Computed values

| Crystal | Space group | System | Theory | Volume calculated with the RPBE functional [A^3/atom] | Energy of formation E_f at the RPBE level [eV atom⁻¹] | experimental value |
|---|---|---|---|---|---|---|
| V2GaAl20 | Fd-3m | compare: mixture | RPBE | 16.91 | -0.091 | - |
| ThMg2 | Fd-3m | compare: elements | RPBE | 26.88 | 0.009 | volume 26.23 Å³/atom (diffraction); ThMg2 (phase not stated): formation enthalpy -7.5 kcal/mol (298 K) |